ZnBe4Se5 (space group I-4), Li on Be's site by r²SCAN+rVV10, against HSE06's band edges → acceptor transition level of the dopant relative to the valence-band maximum 0.39 eV, depth ΔE of the deepest defect level from the closer of Ec and Ev 0.39 eV
luzonite Ga3AlAs4 (space group P-43m) by r²SCAN+rVV10, with faces that a learned potential relaxed and DFT didn't → 5 nm particle formation energy from slabs optimized with a machine learning potential rather than DFT -0.309 eV atom⁻¹
Mo4RuOsSi2 (space group P4mm, tetragonal) by PBEsol → compression modulus 262 GPa
Ti7N6 (space group R-3) by r2SCAN → modulus of rigidity 168 GPa, Young's modulus E 412 GPa
rutile (TiO2), (110) face by r2SCAN → ionisation energy 7.6 eV [experimental value: ionisation energy = 8 eV ((110) face)]
Li5InO4 (space group Pbca, orthorhombic) by HSE06 → mean atomic volume 10 Å^3/atom
Fe7Ni8Si8 (space group F-43m, cubic) by r2SCAN → modulus of rigidity 57 GPa, Young's modulus E 152 GPa
Sr2NiO4 (space group I4/mmm, tetragonal) by r2SCAN → compression modulus 125 GPa
NaSrBi6 (space group Fm-3m), interstitial H by r²SCAN+rVV10 (remark: sensitive to the k-mesh) → single-atom hydrogen binding energy in the host -0.82 eV
AsP14S2 (space group Pc) by r²SCAN+rVV10 → energy barrier for interlayer sliding 1.06 meV/Å^2
ZrMnFe (space group Imma, orthorhombic), (112) face by r2SCAN → E_surf 2.1 J m⁻²
GdTi4C2O4 (space group Cmcm) by r2SCAN → compression modulus 220 GPa
Li8Th3ZrTe12 (space group C2, monoclinic), (26-1) face, slab: large by the study of adsorption in HSE06 (starting from r²SCAN's structures) (remark: on one of two sides that nearly tie) → E_ads of CO (HSE06) -0.71 eV
Ag3Al5S9 (space group P2_1, monoclinic), P_S center by the study of a defect (r²SCAN+rVV10, against HSE06's band edges) → E_form (mid-gap Fermi level, growth conditions favoring the defect) -0.23 eV
CdB6O10 (space group P2_13, cubic) by r2SCAN → magnetic moment per atom 0.0 μ_B/atom
NaMg2AlB4 (space group P63/mmc) by r2SCAN → mass density 2.33 g/cc, energy above the convex hull of competing phases 83 meV per atom, cohesion energy 4.16 eV atom⁻¹, total density of states (TDOS) at EF 0.20 per eV per atom
Sc6HfNb5O24 (space group P-1, triclinic) by r2SCAN → heat of formation -3.3 eV atom⁻¹
Mg3MnO4 (space group I4/mmm, tetragonal) by r²SCAN+U → compression modulus 163 GPa
ordered BeTe0.5Se0.5 (space group Pca2_1, orthorhombic) by HSE06 → calculated minimum vertical gap between the valence and conduction bands 3.30 eV
VMo6S8 (space group P1, triclinic) by r2SCAN → highest magnetic moment on any atom 2.01 Bohr magnetons, volume magnetization μ0M 0.06 T, absolute value of the spin polarization at EF 32 %, energetic preference for ferromagnetism over the lowest-lying alternative ordering 8 meV per magnetic atom
TaB (space group Pnma), (102) surface by r2SCAN → vacuum work function 4.3 eV [experimental value: TaB (Cmcm): work function = 2.89 eV]
ordered Sn0.1Ge0.9 (space group P2_1, monoclinic) by HSE06 → calculated VBM–CBM gap 0.3 eV [experimental value: Sn0.1Ge0.9 (alloy, Fd-3m): smallest direct gap = 0.53 eV (film, 59 nm, 82 K, photovoltage spectroscopy)]
MgIn3Te4 (space group Pm-3m, cubic) by r²SCAN+rVV10 → magnetic moment per atom 0.0 μ_B/atom
ScHfFe4 (space group F-43m, cubic) by r2SCAN → compression modulus 138 GPa
SnS (space group P2_13, cubic) by G0W0 with spin-orbit coupling → calculated VBM–CBM gap 2.3 eV [experimental value: SnS (Pnma): band gap = 1.09 eV (300 K, indirect)]
NaGdAg8Cd2Sn4Se8S8 (space group C2, monoclinic), (021) face by r²SCAN+rVV10 → E_surf 0.5 J m⁻²
La4Si2O7Se3 (space group I41/amd), N on O's site by the study of a defect (r²SCAN, against HSE06's band edges, with one trapped carrier's self-interaction removed) → E_form (mid-gap Fermi level, growth conditions favoring the defect) 0.21 eV
Tl4Ba3V2O8TeBr2 (space group P-3m1, trigonal) by r2SCAN → heat of formation -2.2 eV atom⁻¹
BeSiN2 (space group Pca2_1, orthorhombic) by r2SCAN → mean atomic volume 9 Å^3/atom [experimental value: BeSiN2 (Pna21): volume = 8.36 Å³/atom (diffraction)]
TiNi14Si (space group C2/m, monoclinic), (001) face by r2SCAN (remark: on the TiNi8Si3 side of (001), N next to Ti, H to Ni and Ti) → r2SCAN activation energy for dissociation of adsorbed NH3 0.92 eV, transition-state energy ETS for dissociative adsorption of NH3 (r²SCAN) -0.45 eV
Tl3AsS3 (space group R3m, rhombohedral) by r²SCAN+rVV10 → compression modulus 26 GPa
ZrNb7In20 (space group Amm2, orthorhombic) by r2SCAN → heat of formation -0.2 eV atom⁻¹